We ran GFN1-xTB (tight binding) on orthorhombic Al2GaP3 [Cmc21] (Cmc21 ordering, 33% unlike pairs) and found that its volume per atom is 21.8 A^3/atom.
When monoclinic GeMo2Si3Ti2 [Pm] (+0.5% isotropic strain within the (001) plane) is calculated with GGA-PBEsol, the volume per atom is 14.9 A^3/atom.
We ran SevenNet-0 (machine-learned potential) on tetragonal As2Ru2Sr [I4/mmm] and found that its volume per atom is 20.1 A^3/atom.
We ran GGA-PBEsol on trigonal Al2C4Nb3Ti3 [P3m1] and found that its volume per atom is 12.8 A^3/atom.
When NaLaSn2O6 [Fm-3m] (at 7.5 GPa) is calculated with DFT-LDA, the volume per atom is 12.3 A^3/atom.
We ran GGA-PBE on cubic FeGa4 [Im-3m] (remark: doubtful) and found that its volume per atom is 17.5 A^3/atom.
We ran SevenNet-0+D3(BJ) (machine-learned potential) on trigonal Al2As2GaP [P3m1] (at p = 1 GPa) and found that its volume per atom is 21.6 A^3/atom.
We ran GGA-PBE on orthorhombic GeO5W [Amm2] and found that its volume per atom is 12.8 A^3/atom.
When trigonal Mg2Pb4S5Se [P3m1] is calculated with GGA-PBE, the volume per atom is 31.7 A^3/atom.
We ran MACE-MPA-0 (machine-learned potential) on rhombohedral AlGa2O6Sc [R3] (-0.75% isotropic strain within the (0001) plane) and found that its volume per atom is 10.0 A^3/atom.
When La2Cr2In [Pbam] is calculated with GGA-PBE, the volume per atom is 25.2 A^3/atom.
We ran MACE-MPA-0 (machine-learned potential) on tetragonal HfO6Sr2Ti [P4/mmm] and found that its volume per atom is 13.3 A^3/atom.
We ran GGA-PBE on Hf3ZrN4 [Imm2] (+1% uniaxial strain along [010]) and found that its volume per atom is 11.9 A^3/atom.
When orthorhombic GeSi [Pmma] (+2.4% isotropic strain within the (100) plane) is calculated with Tersoff (force field), the volume per atom is 22.0 A^3/atom.
We ran PBE+D3(BJ) on trigonal MoS2Se2W [P3m1] (+1.5% isotropic strain within the (0001) plane) and found that its volume per atom is 19.0 A^3/atom.
We ran GGA-PBEsol on alpha-quartz silica [P3221] (at p = 3 GPa) and found that its volume per atom is 11.9 A^3/atom. As measured, SiO2 (P3221) at ambient pressure has a volume of 12.55 Å³/atom (diffraction).
We ran GGA-PBEsol on K2NiF4-type strontium orthostannate [I4/mmm] (-2% isotropic strain within the (001) plane) and found that its volume per atom is 14.4 A^3/atom.
When rhombohedral germanium carbide [R3m] is calculated with GGA-PBEsol, the volume per atom is 11.9 A^3/atom.
We ran EAM (force field) on rhombohedral Co7Mo3Ti3 [R3m] and found that its volume per atom is 13.8 A^3/atom.
When cubic Mo7Nb [Im-3m] is calculated with MACE-MPA-0 (machine-learned potential), the volume per atom is 16.0 A^3/atom.
We ran PET-OMat-S (machine-learned potential) on trigonal Nb2Si [P-3m1] and found that its volume per atom is 17.8 A^3/atom.
We ran PET-OMAD-S (machine-learned potential) on InGa3Al2P2As4 [P1] (P1 order with 36% unlike pairs) and found that its volume per atom is 22.7 A^3/atom.
When rhombohedral Bi4S3Te3 [R3m] (+1% isotropic strain within the (0001) plane) is calculated with MACE-MPA-0+D3(BJ) (machine-learned potential), the volume per atom is 29.8 A^3/atom.
When Co6Nb7 μ phase is calculated with PET-MAD-S 1.6 (machine-learned potential), the volume per atom is 14.2 A^3/atom.